We ran PBEsol on YC₂ (P6/mmm) and found that its ΔEf is 0.59 eV per atom. Measurements on YC2 (I4/mmm) find a formation enthalpy of -90.9 kJ/mol, or -0.314 eV per atom (give or take 0.059, at 298 K, by Knudsen effusion mass spectrometry). When Mg₂AsCl (P4/mmm) is calculated with r2SCAN, the ΔEf is -1.11 eV per atom. When Sc₃Pt₂Mg (P4/mmm) is calculated with vdW-DF-C09, the ΔEf is -0.88 eV per atom. When thortveitite-type Sc₂Ge₂O₇ is calculated with PBEsol, the ΔEf is -2.60 eV per atom. When SnGeSTe (Pmn2₁) is calculated with vdW-DF3-opt1, the ΔEf is -0.29 eV per atom. When D022 TaNi3 (I4/mmm) is calculated with SCAN, the ΔEf is -0.35 eV per atom. We ran HSE06 on NiCdGa (Amm2) and found that its ΔEf is -0.16 eV per atom. We ran SOGGA on LaAg₃Si₂ (Cmmm) and found that its ΔEf is -0.28 eV per atom.